Calculations on Al2NP (R3m, No. 160) (pressure: 7.5 GPa) with DFT (PBEsol) yield a lowest ω_opt(Γ) (< 0 if imaginary) of 141.9 1/cm.

Calculations on ZnAlAsS (R3m) with DFT (PBEsol) yield an elastic stiffness constant C13 of 40.35 GPa, an elastic stiffness constant C33 of 141.3 GPa, an elastic stiffness constant C44 of 32.29 GPa, a VRH Poisson's ratio of 0.283, a longitudinal wave speed cL in a polycrystal of 5.572 km s⁻¹ and a polycrystalline shear wave velocity of 3.064 km s⁻¹.

Calculations on K2ZnO2 (I4/mmm) with SevenNet-0 (machine-learned potential) (remark: without LO-TO splitting) yield a highest-frequency Γ mode without LO–TO splitting of 711 1/cm.

Calculations on ZnHgCd2S4 (Cm, No. 8) with Stillinger-Weber (force field) (remark: without LO-TO splitting) yield a highest-frequency Γ mode without LO–TO splitting of 427 1/cm.

With PET-MAD-S 1.6 (machine-learned potential), we obtain for ZrRu2Si (Fm-3m) (-1% uniaxial strain along [001]) a volume of 15 Å³/atom.

Calculations on KCs4ClI4 (Immm, No. 71) with DFT (PBEsol) yield an effective mass of electrons of 0.35 m_0.

Calculations on rhombohedral perovskite potassium metaniobate (uniaxially strained by +1% along [1-100]) with r2SCAN meta-GGA (remark: doubtful: the cells may differ in a second way, such as a distortion that only some of them made, so their differences needn't come from the stated change; without LO-TO splitting) yield a highest-frequency Γ mode without LO–TO splitting of 600 1/cm. In experiments on unstrained KNbO3 (R3m), the highest zone-centre phonon is 600 cm⁻¹ (A1(TO) frequency).

Calculations on Al2GaScN4 (Pmm2, No. 25) (+3% biaxial strain parallel to (001)) with r2SCAN meta-GGA yield a calculated Eg^dir of 3.229 eV.

Calculations on NiPt2Ru3 (P4/mmm, No. 123) with optB86b-vdW yield a volume of 14 Å³/atom.

Calculations on In3PSb2 (P3m1, No. 156) with PET-MAD-S 1.6 (machine-learned potential) yield a K0 of 48 GPa.

Calculations on Be2CdZn2S5 (R3m) with DD-r2SCANH yield a calculated Eg^dir of 3.851 eV.

Calculations on half-Heusler SnRhTa with PET-OMAD-S (machine-learned potential) (remark: without LO-TO splitting) yield a highest-frequency Γ mode without LO–TO splitting of 229 1/cm.

Calculations on Al2PtMo5 (P-4m2, No. 115) with EAM (force field) yield a lowest ω_opt(Γ) (< 0 if imaginary) of 104.9 1/cm.

Calculations on Rb3OI (Pm-3m, No. 221) with HISS+SOC yield an effective mass of electrons of 0.34 m_0.

Calculations on L12 CrPt3 (Pm-3m) (+1.5% biaxial strain in the (110) plane) with PET-OMat-S (machine-learned potential) yield a volume of 15 Å³/atom. In experiments on unstrained CrPt3 (Pm-3m), the volume is 14.52 Å³/atom (diffraction).

With DFT (PBEsol), we obtain for Zn6Se5Te (P3m1, No. 156) a lowest ω_opt(Γ) (< 0 if imaginary) of 29.34 1/cm, an orientation-averaged phonon thermal conductivity at 300 K of 10.62 W/m·K, a κph(300 K) perpendicular to the c axis of 11.63 W/m·K and an average κL at 300 K (isotopically pure) of 11.06 W/m·K.

With r2SCAN meta-GGA, we obtain for Nb2TiZrSi2 (P4mm, No. 99) a density of states within about 0.2 eV of the Fermi energy of 0.447 states/eV per atom.

Calculations on Ti3Ru2Ga (P4/mmm) with DFT (PBEsol) yield a density of states within about 0.2 eV of the Fermi energy of 0.623 states/eV per atom, a Voigt–Reuss–Hill shear modulus of 75.86 GPa, an aggregate Young's modulus Y (VRH) of 200.2 GPa, an elastic stiffness constant C11 of 313.7 GPa, an elastic stiffness constant C12 of 115.2 GPa and an elastic stiffness constant C13 of 157.6 GPa.

With r2SCAN meta-GGA, we obtain for Hg7S5Te2 (R3m, No. 160) (remark: without LO-TO splitting) a highest-frequency Γ mode without LO–TO splitting of 273 1/cm.

With HSE06 hybrid DFT, we obtain for Al2GaInSb2As2 (Cm, No. 8) (+3.6% uniaxial deformation along [010], cell otherwise fixed) (remark: without LO-TO splitting) a highest-frequency Γ mode without LO–TO splitting of 332 1/cm.

With PET-MAD-S 1.6 (machine-learned potential), we obtain for Sc4Se3STe2 (C2, No. 5) a volume of 27 Å³/atom.

Calculations on B3P2Sb (P-4m2, No. 115) with r2SCAN meta-GGA yield a calculated Eg^dir of 0.309 eV.

With DFT (PBEsol), we obtain for strontium nitride bromide (R3m, No. 160) a K0 of 49 GPa.

With rSCAN, we obtain for TiYS (P4/nmm, No. 129) a magnetic moment of 0.3 μB per atom.

Calculations on LaYCN2O2 (P3m1) (at 10 GPa) with HSE06 hybrid DFT yield a relative change in volume ΔV/V0 of -7.126 %.

With DFT (PBEsol), we obtain for ZrLi3NaSe4 (P-43m, No. 215) a lowest ω_opt(Γ) (< 0 if imaginary) of 59.76 1/cm, an average high-frequency dielectric constant of 3.895, a directionally averaged long-wavelength refractive index of 1.974 and a ne − no of 0.000.

With GW (G0W0 from r2SCAN), we obtain for Ga2Cd2CaN4 (Cm, No. 8) a calculated E_gap of 0.9 eV.

Calculations on Zn3Hg4Se2Te5 (R3m, No. 160) (+2.4% biaxial strain parallel to (11-20)) with DFT (PBEsol) yield a volume of 31 Å³/atom.

With HSE06 hybrid DFT, we obtain for NaLi2AgI4 (I-42m) (-1.5% uniaxial strain along [110]) a calculated Eg^dir of 4.200 eV.

Calculations on SnPbSeS (Pmm2, No. 25) with vdW-DF2 (remark: doubtful: the gap is so narrow that the bands may be inverted) yield an effective mass of electrons of 0.14 m_0.

With DFT (PBEsol), we obtain for Cd5Pt (Cmmm, No. 65) (remark: without LO-TO splitting) a highest-frequency Γ mode without LO–TO splitting of 151 1/cm.

With TM, we obtain for TiMoSi2 (Pmn21) (remark: doubtful: the average over energy may be far from the value at the Fermi level itself, and can even change the other way) a density of states within about 0.2 eV of the Fermi energy of 0.499 states/eV per atom.